First-principles data

Hf4InC3 (P63/mmc) was studied in r²SCAN, where its E_form equals -0.97 eV atom⁻¹.
Within HSE06, monoclinic CaAl2O4 (P21/m) is found to have a theoretical minimum direct band gap of 6.91 eV.
hexagonal ErNbN2 (P63/mmc) was studied in r²SCAN (remark: 4f moments left out), where its magnetic moment equals 0.00 μB/atom.
Within HSE06, InSbSe (Pm) is found to have a theoretical minimum direct band gap of 1.66 eV.
Within r²SCAN, trigonal LaMg4Ir (P3221) is found to have a magnetic moment of 0.00 μB/atom.
The (210) surface of LiPd2Al (Fm-3m) was studied in r²SCAN, where its workfunction equals 3.88 eV.
Within r2SCAN+rVV10, orthorhombic ZrSn2S4 (Pbam) is found to have a modulus of elasticity in shear of 16 GPa and an elastic modulus of 38 GPa.
Within r2SCAN+rVV10, distorted-rutile NbO2 (I41/a) is found to have a magnetic moment of 0.00 μB/atom.
Mg on Er's site in Ba2ErBiO6 (C2/m) was studied in r2SCAN, against HSE06's band edges (remark: 4f levels left out), where its donor energy level below the bottom of the conduction band equals 2.73 eV, its defect acceptor level above the valence band edge equals 0.93 eV and its min(E_T − E_V, E_C − E_T) for the deepest defect level equals 0.93 eV.
rhombohedral ScInSe3(11-20) (R3m) was studied in r2SCAN+rVV10, where its E_surf equals 0.72 J m⁻².
Within r2SCAN+rVV10, hexagonal ZrIrIn (P-62m) is found to have a theoretical bandgap of 0.00 eV.
Within r2SCAN+U, trigonal K3NaFe2O8 (P-3m1) is found to have a calculated density of 2.92 g cm⁻³ and a decomposition energy ΔE_d (compound minus competing phases) of 89 meV atom⁻¹.
wurtz-kesterite Li2ZnSnS4 was studied in HSE06, where its E_form equals -1.02 eV atom⁻¹.
Ce2Ni21B6 (Fm-3m) was studied in r²SCAN, where its E_form equals -0.31 eV atom⁻¹.
tetragonal Zr4In2N (I41/amd) was studied in r²SCAN, where its volume equals 19.6 Å^3/atom.
Within r²SCAN, a F interstitial defect in hexagonal TaRu7 (P-6m2) is found to have a binding energy of a single interstitial F atom of -1.43 eV, a ΔV on adding one F atom of 13.3 Å^3 and a change in the cell's net magnetic moment due to a single fluorine interstitial of 0.00 Bohr magnetons.
Within LDA, rhombohedral Ti3NbC2 (R-3m) is found to have a magnetic moment of 0.00 μB/atom.
Within r²SCAN, tetragonal ScPd4Cd3 (I4/mmm) is found to have an E_form of -0.61 eV atom⁻¹.
Within r²SCAN, a dilute Tl dopant in tetragonal YZrRu2 (P4/mmm) is found to have a dilute heat of solution of Tl of 0.53 eV, a ΔH_sol(Tl) at saturation of 1.35 eV and a volume change per Tl solute atom of 12.1 Å^3.
Within r²SCAN, B2 HfCo (Pm-3m) is found to have an E_form of -0.41 eV atom⁻¹. In the lab, HfCo (Pm-3m) shows a formation enthalpy of -85.7 kJ/mol (by direct synthesis calorimetry).
alpha-P4S3 was studied in the Bethe-Salpeter equation (on r2SCAN's bands), where its S_1 exciton binding energy (BSE) equals 0.881 eV, its energy difference ΔE between the first non-dark singlet state and the lowest singlet state equals 16 meV and its singlet–triplet exchange splitting of the lowest exciton equals 261.9 meV.
Within r²SCAN, inverse perovskite Ca3SnO (remark: with most of the surface rearranged) is found to have a particle elongation (Gibbs–Wulff construction) of 1, a flatness of the minimum-surface-energy crystal shape of 1, a weighted surface energy γ̄ (Wulff shape) of 0.976 J m⁻², a ΔE_f (5 nm particle) of -1.638 eV atom⁻¹ and an equilibrium crystal shape (ECS) sphericity Ψ of 0.96.
Within r2SCAN+rVV10, orthorhombic Mg2GaPN4 (Pmn21) is found to have a calculated density of 3.91 g cm⁻³, a decomposition energy ΔE_d (compound minus competing phases) of 34 meV atom⁻¹ and a cohesive energy E_c of 4.70 eV atom⁻¹.
Within r2SCAN+rVV10, a neutral missing Sb atom in monoclinic YSb3Se6 (P21/m) is found to have a total magnetic moment change ΔM upon vacancy formation of 0.00 Bohr magnetons.
orthorhombic Ti2Ni3Cu3 (Pmm2) was studied in revTPSS, where its E_form equals -0.28 eV atom⁻¹.
orthorhombic CaPtCu(211) (Imma) was studied in PBEsol, where its workfunction equals 3.44 eV.
Within r2SCAN+rVV10, hexagonal Ti10Ga3Sb3 (P-62m) is found to have a modulus of elasticity in shear of 65 GPa and an elastic modulus of 166 GPa.
orthorhombic CaIrO3(130) (Cmcm) was studied in r²SCAN (remark: on (130), next to Ir and O), where its E_a(H2* dissociation, r2SCAN) equals 0.26 eV, its DFT-r2SCAN energy of side-by-side H2 dissociation products equals -1.93 eV and its r2SCAN transition-state energy for H2 dissociation equals -0.40 eV.
Within r2SCAN+rVV10, the (40-1) surface of PdRh2Nb4Te12 (C2/m) is found to have a workfunction of 4.89 eV.
Within r2SCAN+U, beta-LiVO(AsO4) is found to have a max. atomic moment of 0.72 Bohr magnetons, a μ_0M of 0.00 T and a magnetic energy difference ΔE = E_other − E_FM (lowest-energy other order) of -2 meV per magnetic atom.
Within PBEsol, the (10-11) surface of Ta5Si3N (P63/mcm) is found to have a workfunction of 4.12 eV.
trigonal MoSeS (P-3m1) was studied in HSE06+D3, where its volume equals 17.9 Å^3/atom.